First-principles data

CoCu (space group P-6m2) by RPBE → net magnetic moment μ 0.82 Bohr magnetons per atom
indium (In) (space group P63/mmc), (10-10) surface plane, 5.7 Å slab by optB88-vdW → theoretical band-gap energy 0.00 eV; vs experiment: bulk In (I4/mmm): band gap 0 eV (a metal, no gap)
HfTiO4 (space group P2/c), (001) surface, 5.0 Å film by GGA-PBE → electron affinity (EA) 3.10 eV
(11-20)-oriented Ge3C surface (space group P-6m2), 3.6 Å slab by r2SCAN meta-GGA (remark: doubtful: it includes the strain energy of another functional's geometry) → E_surf 0.28 J/m²